- Mg6CdZnO8 (P4/mmm): GGA-PBE hole mass (harmonic mean over directions) 0.643 m_e
- diopside (MgCaSi₂O₆) (C2/c), +1% biaxial strain in the (001) plane: r²SCAN hole mass (harmonic mean over directions) 2.075 m_e, energy relative to the unstrained cell 1.330 meV/atom, mean in-plane stress, positive in tension 2.307 GPa
- InGaAlN3 (Cc): PBE+D3(BJ) hole mass (harmonic mean over directions) 0.469 m_e
- LiAgTa2O6 (R3), -1.5% biaxial strain in the (0001) plane, other dimensions held: GGA-PBEsol (remark: doubtful) hole mass (harmonic mean over directions) 1.749 m_e
- ordered In₀.₂₅Ga₀.₇₅Te₀.₁₂₅Se₀.₈₇₅ (P3m1), +1.8% shear strain between [1-100] and [0001]: PBE+D3(BJ) hole mass (harmonic mean over directions) 0.146 m_e, energy relative to the unstrained cell 0.261 meV/atom, shear stress 0.178 GPa
- MgZn3O4 (P3m1), -2.25% biaxial strain in the (10-10) plane, other dimensions held: vdW-DF-C09 hole mass (harmonic mean over directions) 0.849 m_e
- Al4SbAs3 (P-43m), +1.5% uniaxial strain along [001]: SCAN hole mass (harmonic mean over directions) 0.214 m_e
- ordered Mg₀.₂₅Cd₀.₅Zn₀.₂₅Se (I-4), +2.4% biaxial strain in the (001) plane: GLLB-SC hole mass (harmonic mean over directions) 0.354 m_e
- BN (F-43m): GFN1-xTB (tight binding) hole mass (harmonic mean over directions) 0.743 m_e
- GaAlIn₄Se₃S₃ (Cm), +1% biaxial strain in the (001) plane: LDA hole mass (harmonic mean over directions) 0.359 m_e
- K₃Cl₂I (P-6m2), at 4 GPa: r²SCAN hole mass (harmonic mean over directions) 0.863 m_e
- AgRbCl₂ (P-3m1): rSCAN (remark: doubtful) hole mass (harmonic mean over directions) 1.619 m_e
- TiGe2O6 (C2): LDA+U (remark: doubtful) hole mass (harmonic mean over directions) 4.001 m_e
- H₁₂CuSnN₂O₆ (P-1): PBEsol+D3 hole mass (harmonic mean over directions) 2.744 m_e, largest spin moment on one atom 0.578 μB
- PbZrO3 (P4mm): GGA-PBE hole mass (harmonic mean over directions) 0.574 m_e
- BiLi₆CsO₆ (R-3m): GGA-PBEsol hole mass (harmonic mean over directions) 1.663 m_e
- Ge₂Sc₂Te₅ (P-3m1): LDA hole mass (harmonic mean over directions) 0.515 m_e
- ordered Y₃In₀.₅Al₀.₅N₄ (C2/m): GGA-PBEsol hole mass (harmonic mean over directions) 0.693 m_e
- BaCsBr₃ (Pnma), on the lattice of CsPbBr3: r²SCAN hole mass (harmonic mean over directions) 2.578 m_e
- GeBi4Te7 (P-3m1): LDA hole mass (harmonic mean over directions) 0.081 m_e
- ordered GaTe₀.₅Se₀.₅ (P-6m2), P-6m2 order with 5% unlike pairs: r²SCAN+rVV10 hole mass (harmonic mean over directions) 0.208 m_e
- ordered PbHf₀.₅Ti₀.₅O₃ (Amm2): AM05 hole mass (harmonic mean over directions) 0.547 m_e
- CrSiTe₃ (R-3): rev-vdW-DF2 hole mass (harmonic mean over directions) 0.363 m_e, largest spin moment on one atom 3.020 μB; vs measured: ordered moment = 2.86 μB (layered rhombohedral, single crystal, for Cr, 2 K, dc magnetization)
- trigonal kalsilite (AlKSiO₄), -2% biaxial strain in the (0001) plane: GGA-PBEsol hole mass (harmonic mean over directions) 1.853 m_e, energy relative to the unstrained cell 4.827 meV/atom, mean in-plane stress, positive in tension -2.507 GPa
- WSnO₅ (Pm), -3.6% uniaxial strain along [001]: GGA-PBE (remark: doubtful) hole mass (harmonic mean over directions) 2.086 m_e
- BaSrZr2O6 (P4/mmm), at 12 GPa: GGA-PBE (remark: doubtful) hole mass (harmonic mean over directions) 1.129 m_e
- SiGe₅ (P2₁): GGA-PBEsol hole mass (harmonic mean over directions) 0.256 m_e
- Ti₂ZrPb₃O₉ (Pmm2), +1% biaxial strain in the (010) plane: r²SCAN (remark: doubtful) hole mass (harmonic mean over directions) 0.550 m_e
- InGa₂P₃ (P3m1), -2.25% biaxial strain in the (0001) plane, other dimensions held: r²SCAN hole mass (harmonic mean over directions) 0.260 m_e
- GaTlZnO₄ (R3m), +2% uniaxial strain along [11-20], other dimensions held: vdW-DF-cx (remark: doubtful: the gap is so narrow that the bands may be inverted) hole mass (harmonic mean over directions) 1.984 m_e
- Cd2TeSe (Cm), +1.5% uniaxial strain along [010]: GGA-PBE hole mass (harmonic mean over directions) 0.150 m_e, energy relative to the unstrained cell 0.824 meV/atom, uniaxial stress, positive in tension 0.578 GPa
- Li₃Na₃Cl₄I₂ (P2/m), +3% biaxial strain in the (100) plane, other dimensions held: GGA-PBEsol hole mass (harmonic mean over directions) 0.632 m_e, energy relative to the unstrained cell 5.626 meV/atom, mean in-plane stress, positive in tension 1.497 GPa